Computed values

MACE-MPA-0+D3(BJ) (machine-learned potential) gives In2SeS (R3m) (remark: without LO-TO splitting) a highest Γ-point phonon frequency of 273 cm⁻¹.

CHGNet 0.3.0 (machine-learned potential) gives ordered LiZn0.5Cd0.5P (#115) (+2% [100] uniaxial strain) (remark: without LO-TO splitting) a highest Γ-point phonon frequency of 293 cm⁻¹.

SevenNet-l3i5 (machine-learned potential) gives PtNi3TiSi (#156) (remark: without LO-TO splitting) a highest Γ-point phonon frequency of 384 cm⁻¹.

DFT (PBEsol) gives zinc silicon nitride (#156) (-1.6% [1-100] uniaxial strain) (remark: without LO-TO splitting) a highest Γ-point phonon frequency of 1005 cm⁻¹.

PBE+D4 gives Cd2SSe (P3m1) (+0.75% biaxial strain in the (0001) plane) (remark: without LO-TO splitting) a highest Γ-point phonon frequency of 259 cm⁻¹.

DFT (LDA) gives rhombohedral graphite (carbon) (#166) (+2% biaxial strain in (0001), no Poisson relaxation) (remark: without LO-TO splitting) a highest Γ-point phonon frequency of 1481 cm⁻¹. As measured, unstrained C (diamond, Fd-3m) has a highest zone-centre phonon of 1332 cm⁻¹ (single crystal, T2g, Raman).

MACE-MPA-0 (machine-learned potential) predicts that yttrium niobate (#115) (remark: without LO-TO splitting) has a highest Γ-point phonon frequency of 630 cm⁻¹. Experimentally, YNbO4 (M fergusonite (monoclinic), C2/c) has a highest zone-centre phonon of 832 cm⁻¹ (Raman-active modes only, Raman spectroscopy).

GFN1-xTB (tight binding) predicts that ordered WS1.5Se0.5 (#164) (-1.2% (0001) biaxial strain) (remark: without LO-TO splitting) has a highest Γ-point phonon frequency of 455 cm⁻¹.

DFT (PBEsol) predicts that Mg3SbH3 (#221) (remark: without LO-TO splitting) has a highest Γ-point phonon frequency of 567 cm⁻¹.

optB86b-vdW predicts that rock salt vanadium carbide (remark: without LO-TO splitting) has a highest Γ-point phonon frequency of 556 cm⁻¹.

RPBE predicts that an atomically thin sheet of BiSbS3 (remark: without LO-TO splitting) has a highest Γ-point phonon frequency of 263 cm⁻¹.

DFT (PBE) gives In2AlAsSb2 (#44) (-4.5% (001) biaxial strain) (remark: without LO-TO splitting) a highest Γ-point phonon frequency of 328 cm⁻¹.

DFT (PBEsol) gives O3-NaVO2 (-1.5% (001) biaxial strain) (remark: not the ground state; without LO-TO splitting) a highest Γ-point phonon frequency of 563 cm⁻¹.

MACE-MPA-0 (machine-learned potential) predicts that Pb2ZrSnO6 (#99) (remark: without LO-TO splitting) has a highest Γ-point phonon frequency of 695 cm⁻¹.

PBE+D3 gives ordered CuIn0.5Ga0.5O2 (#164) (remark: without LO-TO splitting) a highest Γ-point phonon frequency of 703 cm⁻¹.

Stillinger-Weber (force field) gives CdHg4Te5 (I-4m2) (remark: without LO-TO splitting) a highest Γ-point phonon frequency of 193 cm⁻¹. In the lab, Hg0.8Cd0.2Te (alloy, F-43m) shows a highest zone-centre phonon of 154.2 cm⁻¹ (film, 30 K, far-infrared reflectivity).

SevenNet-0 (machine-learned potential) gives CuSbF4 (#166) (remark: without LO-TO splitting) a highest Γ-point phonon frequency of 373 cm⁻¹.

MACE-MPA-0 (machine-learned potential) gives Y2GaAlO6 (R3) (remark: without LO-TO splitting) a highest Γ-point phonon frequency of 633 cm⁻¹.

PET-OMat-S (machine-learned potential) gives ordered Ge0.9Sn0.1 (#44) (remark: without LO-TO splitting) a highest Γ-point phonon frequency of 270 cm⁻¹.

PET-MAD-S 1.6 (machine-learned potential) gives an atomically thin sheet of SiSSe (remark: without LO-TO splitting) a highest Γ-point phonon frequency of 526 cm⁻¹.

Stillinger-Weber (force field) gives wurtzite cadmium sulfide (#186) (+2% [11-20] uniaxial strain) (remark: without LO-TO splitting) a highest Γ-point phonon frequency of 381 cm⁻¹. Measurements on CdS (F-43m) find a highest zone-centre phonon of 246 cm⁻¹ (film, 4.1 nm, 100 K, in situ resonant Raman).

GFN1-xTB (tight binding) predicts that NiTi2S2Se2 (#8) (remark: doubtful: it relaxed to a cell whose proportions differ from the given one's by over 8%; without LO-TO splitting) has a highest Γ-point phonon frequency of 288 cm⁻¹.

DFT (r2SCAN) gives ordered BaZr0.5Ti0.5O3 (#225) (remark: without LO-TO splitting) a highest Γ-point phonon frequency of 780 cm⁻¹.

DFT (PBE) predicts that ordered Sn0.25Si0.75C (#215) (remark: without LO-TO splitting) has a highest Γ-point phonon frequency of 772 cm⁻¹.

SevenNet-l3i5 (machine-learned potential) gives diamond-cubic germanium (#227) (remark: without LO-TO splitting) a highest Γ-point phonon frequency of 224 cm⁻¹. Experimentally, Ge (Fd-3m) has a highest zone-centre phonon of 300.6 cm⁻¹ (diamond, Raman).

DFT (PBE) predicts that Ga2AlAs3 (#44) (+1.6% [010] uniaxial strain) (remark: without LO-TO splitting) has a highest Γ-point phonon frequency of 340 cm⁻¹.

DFT (PBEsol) gives AgCuPdIn (#216) (remark: without LO-TO splitting) a highest Γ-point phonon frequency of 177 cm⁻¹.

DFT (LDA) gives 3R-molybdenum ditelluride (remark: without LO-TO splitting) a highest Γ-point phonon frequency of 288 cm⁻¹. Experiment gives MoTe2 (P63/mmc) a highest zone-centre phonon of 290 cm⁻¹ (micro-Raman).

DFT (PBE) gives ordered Cd0.5Zn0.5Te (#160) (-1% (0001) biaxial strain) (remark: without LO-TO splitting) a highest Γ-point phonon frequency of 165 cm⁻¹.

PET-MAD-S 1.6 (machine-learned potential) gives NbTiSi2 (#187) (remark: without LO-TO splitting) a highest Γ-point phonon frequency of 416 cm⁻¹.

DFT (r2SCAN) gives wurtzite magnesium selenide (#186) (remark: without LO-TO splitting) a highest Γ-point phonon frequency of 294 cm⁻¹.

DFT (PBE) gives double perovskite barium magnesium tungstate (-3% [001] uniaxial strain) (remark: without LO-TO splitting) a highest Γ-point phonon frequency of 798 cm⁻¹. As measured, unstrained Ba2MgWO6 (Fm-3m) has a highest zone-centre phonon of 812 cm⁻¹ (powder, Raman).